First-principles data

r2SCAN gives BaSrCu3O5 in Pm a unit-cell parameter a of 3.948 Å, a b-axis length of 3.664 Å, a cell length c of 9.964 Å, a ρ_calc of 5.825 g/cc and an average nearest-neighbor distance of 2.063 Å. r2SCAN predicts that Fe3PtPdNi7 in #47 has a unit-cell parameter a of 3.662 Å, a b-axis length of 3.674 Å, a cell length c of 10.50 Å, a ρ_calc of 10.35 g/cc, an average nearest-neighbor distance of 2.494 Å and a minimum distance from Pd to its nearest neighbors of 2.594 Å. r2SCAN+D3(BJ) predicts that C3H5AuClN in P21/m (at 0.5 GPa) has a unit-cell parameter a of 4.238 Å, a b-axis length of 6.099 Å, a cell length c of 9.899 Å, a ρ_calc of 3.751 g/cc, an average nearest-neighbor distance of 1.285 Å and a minimum distance from H to its nearest neighbors of 1.088 Å. Experimentally, C3H5AuClN (P21/m) has a = 4.463, b = 6.301, c = 10.063 Å (single crystal, 203 K, single-crystal X-ray diffraction, on the paper's own axes). r2SCAN predicts that La2Pt3Hg3 in #38 has a unit-cell parameter a of 4.575 Å, a b-axis length of 6.165 Å, a cell length c of 13.10 Å, a ρ_calc of 13.17 g/cc, an average nearest-neighbor distance of 2.912 Å and a minimum distance from Pt to its nearest neighbors of 2.832 Å. r2SCAN predicts that La4NiPt3Sn2 in #8 (-1% (010) biaxial strain) has a unit-cell parameter a of 8.536 Å, a b-axis length of 7.831 Å, a cell length c of 7.634 Å, a ρ_calc of 9.739 g/cc, an average nearest-neighbor distance of 2.808 Å and a minimum distance from Sn to its nearest neighbors of 2.657 Å. r2SCAN predicts that PtAlO4 in #109 has a unit-cell parameter a of 6.289 Å, a cell length c of 5.992 Å, a ρ_calc of 8.019 g/cc and an average nearest-neighbor distance of 1.897 Å. r2SCAN predicts that Sn2Ge2Si3 in #160 (+1.6% (0001) biaxial strain) has a unit-cell parameter a of 4.189 Å, a cell length c of 70.36 Å, a ρ_calc of 4.351 g/cc, an average nearest-neighbor distance of 2.471 Å, a minimum distance from Ge to its nearest neighbors of 2.389 Å and a maximum distance from Ge to its first-shell neighbors of 2.641 Å. r2SCAN predicts that SrNiCoSn2 in P4/nmm (+1% biaxial strain in the (001) plane) has a unit-cell parameter a of 4.573 Å, a cell length c of 9.937 Å, a ρ_calc of 7.076 g/cc, an average nearest-neighbor distance of 2.710 Å, a minimum distance from Ni to its nearest neighbors of 2.579 Å and a maximum distance from Ni to its first-shell neighbors of 2.579 Å.